Calculated properties

We ran DFT-PBEsol on Ti5Mn4 (I4/mmm) and found that its density is 6.40 g/cm³, its energy above competing phases is 17 meV/atom and its states at Fermi level is 1.06 per eV per atom.

We ran DFT-r2SCAN on TeO3 (P41212) and found that its volume is 15.0 Å³ per atom. Measurements on TeO3 (R-3c) find a volume of 11.35 Å³/atom (diffraction).

We ran DFT-r2SCAN on Ni2Pd6B (Pmmm) and found that its formation energy is -0.10 eV per atom.

When Rh2VO6 (P4_2/mnm) is calculated with DFT-r2SCAN, the largest atomic moment is 0.23 μB, the magnetisation is 0.11 T and the size of the spin polarisation at Fermi level is 9 %.

We ran DFT-r2SCAN on Al2SiO5 (Cmc21) and found that its net magnetic moment is 0.00 μB per atom.

We ran r²SCAN+rVV10 on Cu(OH)Br (I4/mmm) and found that its density is 5.32 g/cm³, its energy above competing phases is 251 meV/atom, its cohesive energy is 3.21 eV/atom and its states at Fermi level is 0.50 per eV per atom.

We ran DFT-r2SCAN on UZrMo4 (R3m) and found that its largest atomic moment is 2.03 μB, its magnetisation is 0.00 T, its size of the spin polarisation at Fermi level is 0.00 % and its lead of parallel spins over the best other order is -6 meV per magnetic atom.

When Cs6MgGe8 (Fmm2) is calculated with DFT-HSE06, the volume is 38.4 Å³ per atom.

We ran r²SCAN+rVV10 on Ag2Zn (P-3m1) (no spin) and found that its formation energy is -0.01 eV per atom.

We ran r²SCAN+U on CaFeRuO4 (P2_1/c) and found that its largest atomic moment is 3.89 μB, its magnetisation is 0.00 T and its lead of parallel spins over the best other order is -32 meV per magnetic atom.

We ran r²SCAN+U on CuTcO3 (Cc) and found that its density is 6.61 g/cm³ and its energy above competing phases is 90 meV/atom.

When MnRuCuAl2 (I4mm) (double counting: fixed, kelvin: 600) is calculated with r²SCAN+DMFT at 600 K with a fixed double counting, paramagnetic, the paramagnet's gap by DMFT is 0.0 eV and the largest instantaneous local moment along one axis by DMFT is 3.44 μB.

When NaSr7Ti4V4N16 (Cm) (NM calculation) is calculated with DFT-r2SCAN, the density is 4.66 g/cm³, the cohesive energy is 5.38 eV/atom and the states at Fermi level is 0.106 per eV per atom.

When YCoHfN3 (C2/m) is calculated with DFT-r2SCAN (remark: the magnetic order is undecided), the largest atomic moment is 0.94 μB, the magnetisation is 0.18 T, the size of the spin polarisation at Fermi level is 75 % and the lead of parallel spins over the best other order is 0.0 meV per magnetic atom.

We ran the RPA on formation and cohesion (on r²SCAN's orbitals) on SrLaIn4 (P-6m2) (remark: from fcc In) and found that its formation energy by the RPA is -0.49 eV per atom.

When Mn4Rh3Pt (I4/mmm) is calculated with r²SCAN+rVV10, the calculated band gap is 0.00 eV.

We ran r²SCAN+rVV10 on the (10-10) surface plane of Cd5MnO4(OH)7F2 (P3m1) (NM calculation) (remark: perhaps lowered by a distortion) and found that its surface energy is 0.41 J/m².

We ran DFT-r2SCAN on V2C (divanadium carbide) (Pnnm) and found that its volume is 10.8 Å³ per atom. In experiments on V2C (Pbcn), the volume is 10.99 Å³/atom (diffraction).

When MnAlZrO5 (P4mm) is calculated with r²SCAN+U, the density is 4.10 g/cm³, the energy above competing phases is 324 meV/atom and the states at Fermi level is 0.21 per eV per atom.

We ran DFT-HSE06 on RuNb3O10 (I4/mmm) and found that its calculated band gap is 1.24 eV.

We ran HSE06+MBD-FI (on r²SCAN+rVV10's structures) on rhombohedral Bi2Te3 (R-3m) (scheme: MBD-FI, parts: layers) and found that its exfoliation energy in HSE06+MBD-FI is 14.9 meV/Å².

We ran PBEsol+DMFT at 600 K with a fixed double counting, paramagnetic on Hf3Ti2Co2Pd13 (P4/mmm) and found that its paramagnet's gap by DMFT is 0.0 eV, its mass enhancement by DMFT is 1.56, its electronic heat capacity coefficient γ by DMFT, per formula unit is 28.4 mJ/(mol K²), its largest instantaneous local moment along one axis by DMFT is 1.61 μB and its paramagnet's largest lasting local moment along one axis by DMFT is 0.46 μB.

We ran DFT-r2SCAN on KAl2Sb2O6F (R32) and found that its shear modulus is 13.8 GPa and its Young's modulus is 36 GPa.

When GaSnO2 (C2/m) is calculated with r²SCAN+rVV10, the volume is 14.9 Å³ per atom.